First-principles data

BaGd2CuO5 (space group Pnma) | r²SCAN+rVV10 | spin moment of Gd 6.86 μB | spin moment of Cu 0.62 μB
perovskite GdO3Sc | BEEF-vdW | lattice constant a 5.798 Å | lattice constant b 8.043 Å | lattice constant c 5.538 Å; vs lab value: a = 5.481, c = 7.929 Å (orthorhombic perovskite, Pbnm setting, on the paper's own axes)
CoNb2O6 (space group Pbcn) | HSE06+D3 (remark: D3 may have made this false) | static dielectric constant 22.8; vs lab value: static permittivity 20.5 (ceramic, at microwave frequencies)
Bi4Ge3O12 (space group I-43d), r2SCAN-D4 optimized structure | DFT-r2SCAN | electronic permittivity 4.23; vs lab value: electronic permittivity 4.33 (at room temperature, by infrared reflectivity, on a single crystal)
NaCl-type BrRb, geometry from r2SCAN plus rVV10 nonlocal correlation | DFT-PBEsol (remark: on the structure from r²SCAN+rVV10) | electronic permittivity 2.59; vs lab value: electronic permittivity 2.33
wurtz-kesterite Li2Se4SnZn, geometry optimized with r2SCAN | DFT-HSE06 | computed band gap 2.58 eV; vs lab value: band gap 1.87 eV (monoclinic)
alpha-B4Na2O7 | DFT-HSE06 | lattice constant a 6.557 Å | lattice constant b 8.688 Å | lattice constant c 10.548 Å | cell angle α 93.25 degrees | cell angle β 94.42 degrees | cell angle γ 90.79 degrees
B2 HfCo (space group Pm-3m) | revPBE | spin moment of Hf 0.07 μB | spin moment of Co 1.13 μB
otavite (CCdO3) | DFT-HSE06 | computed band gap 4.64 eV
strontium hexaferrite (Fe12O19Sr) | revPBE+D3 (remark: D3 may have made this false; the same as without the splitting, since it is a metal in revPBE+D3) | highest phonon at Γ with LO-TO splitting 617 cm⁻¹
AlB2-type B2Hf (space group P6/mmm) | PBE0 | bulk modulus 263 GPa; vs lab value: bulk modulus 222 GPa
δ-S3Y2 | SCAN | volume 23.9 Å³ per atom; vs lab value: volume 23.57 Å³/atom (293 K, diffraction)